crystal, symmetry, case, observed, functional, remark, result
Cd2Hg2STe3, P3m1, "neutral Hg vacancy (next to 3 S and 1 Te), 32-atom cell", -, DFT-HSE06, -, computed widest gap near the Fermi level 1.023 eV; computed gap between filled and empty levels 0.000 eV
Rb2Ag4S3, "C2/m, No. 12", "Pb_Ag center (8-fold site), with 12.5% lead", -, DFT-HSE06, -, computed widest gap near the Fermi level 0.702 eV; computed gap between filled and empty levels 0.000 eV
Ba2Cu2SSe2, "C2/m, No. 12", -, -, DFT-HSE06, -, computed widest gap near the Fermi level 2.000 eV; computed gap between filled and empty levels 2.000 eV
β-B3Si, -, -, band gap 2.0 eV (diffuse reflectance), DFT-HSE06, -, computed widest gap near the Fermi level 2.164 eV; computed gap between filled and empty levels 2.164 eV
Mg2HgZn3Te6, "P3m1, No. 156", -, -, DFT-HSE06, -, computed widest gap near the Fermi level 1.363 eV; computed gap between filled and empty levels 1.363 eV
BeB2C2, "Pmmn, No. 59", "Li_i× center, simulation box of 40 atoms", -, DFT-HSE06, -, computed widest gap near the Fermi level 0.827 eV; computed gap between filled and empty levels 0.000 eV
ScSbO4, P21/c, -, -, TASK, -, computed widest gap near the Fermi level 3.776 eV; computed gap between filled and empty levels 3.776 eV
CsRb2YI6, R3, "Br substituting for I (site 1 of 2), 1 in 18", -, DFT-HSE06, -, computed widest gap near the Fermi level 4.704 eV; computed gap between filled and empty levels 4.704 eV
Hg3Zn3S4Se2, "Cm, No. 8", "Ag_Hg center (site 2 of 3), substitution level 1/9", -, DFT-HSE06, -, computed widest gap near the Fermi level 1.133 eV; computed gap between filled and empty levels 0.000 eV
Pb5ZnS5Te, "P1, No. 1", -, -, DFT-PBEsol, -, computed widest gap near the Fermi level 0.788 eV; computed gap between filled and empty levels 0.788 eV
SrTa4O11, "P6322, No. 182", "Na_Ta center (site 1 of 2), substitution level 1/8", -, r²SCAN+D3(BJ), -, computed widest gap near the Fermi level 3.526 eV; computed gap between filled and empty levels 0.000 eV
rhombohedral BiFeO3, -, "Ag_Bi center, substitution level 1/6", -, HSE12, doubtful, computed widest gap near the Fermi level 1.479 eV
Sr2Cu2ZrSe5, "C2/m, No. 12", -, -, r²SCAN50, -, computed widest gap near the Fermi level 2.907 eV; computed gap between filled and empty levels 2.907 eV
AgNCO, "P21/m, No. 11", -, -, HSE06+D3(BJ), -, computed widest gap near the Fermi level 4.447 eV; computed gap between filled and empty levels 4.447 eV
GaAl7P4As4, P1, "neutral P vacancy (site 1 of 4), 32-atom cell", -, DFT-r2SCAN, "doubtful: the moment doesn't fit the electron count, so bands are partly filled on this k-mesh", computed widest gap near the Fermi level 0.429 eV; computed gap between filled and empty levels 0.000 eV
ordered GaSe0.75S0.25, "P-6m2, No. 187", "V_Se× center (site 3 of 3), simulation box of 48 atoms", -, r²SCANh, -, computed widest gap near the Fermi level 1.117 eV; computed gap between filled and empty levels 1.117 eV
Ga6AlSb7, "Imm2, No. 44", "In_Ga center (site 2 of 3), substitution level 1/12", -, r²SCAN+D3(BJ)-ATM, -, computed widest gap near the Fermi level 0.602 eV; computed gap between filled and empty levels 0.602 eV
Rb3TeF, Pm-3m, "As substituting for Te, 1 in 7", -, DD-PBE0, -, computed widest gap near the Fermi level 2.030 eV; computed gap between filled and empty levels 0.000 eV; net spin moment of the cell 1 μB; largest spin moment on one atom 0.821 μB
Rb2LiInF6, "Fm-3m, No. 225", -, -, RS-DDH, -, computed widest gap near the Fermi level 10.58 eV; computed gap between filled and empty levels 10.58 eV
tavorite-type LiNiSO4F, -, -, -, DFT-r2SCAN, -, computed widest gap near the Fermi level 2.999 eV; computed gap between filled and empty levels 2.999 eV
PbSn2ZnS4, "Cm, No. 8", "V_S× center (site 4 of 4), simulation box of 32 atoms", -, PBEsol+D3(BJ), -, computed widest gap near the Fermi level 0.595 eV; computed gap between filled and empty levels 0.595 eV
tetragonal GeS2, "I-42d, No. 122", -, GeS2 (amorphous): optical gap 3.07 eV, DFT-HSE06, -, computed widest gap near the Fermi level 3.569 eV; computed gap between filled and empty levels 3.569 eV
ordered Mg0.5Zn0.5O, "Pmm2, No. 25", "V_O× center (site 2 of 6), simulation box of 32 atoms", "Mg0.5Zn0.5O (alloy): band gap 4.5 eV (film, metastable solid solution)", DFT-PBEsol, -, computed widest gap near the Fermi level 1.827 eV; computed gap between filled and empty levels 1.827 eV
Cu2SiSe3, Cmc21, -, -, r²SCAN+D4, -, computed widest gap near the Fermi level 0.907 eV; computed gap between filled and empty levels 0.907 eV